According to MACE-MPA-0 (machine-learned potential), Zn₃CaO₄ (#38) has a mean atomic volume of 14.3 Å³ per atom.
At the PET-MAD-S 1.6 (machine-learned potential) level, Mg3Al2N4 (C2/c) (+3% uniaxial strain along [001]) shows a mean atomic volume of 11.0 Å³ per atom.
According to GGA-PBEsol, Si₂CGe (#156) (+1% biaxial strain in the (0001) plane) has a mean atomic volume of 15.9 Å³ per atom.
At the vdW-DF level, ordered WTiSi₁.₅Ge₀.₅ (#25) shows a mean atomic volume of 15.7 Å³ per atom.
At the PBE+U level, Al₇CrBi₄O₁₈ (#3) shows a mean atomic volume of 12.5 Å³ per atom.
At the LDA level, TaMo2 (I4/mmm) shows a mean atomic volume of 15.7 Å³ per atom.
According to SevenNet-0 (machine-learned potential), tetragonal zirconium dioxide has a mean atomic volume of 11.8 Å³ per atom. Experimentally, it has a volume of 11.16 Å³/atom (diffraction).
At the MS2 level, KTaS3 (R3m) (at 2 GPa) shows a mean atomic volume of 22.6 Å³ per atom.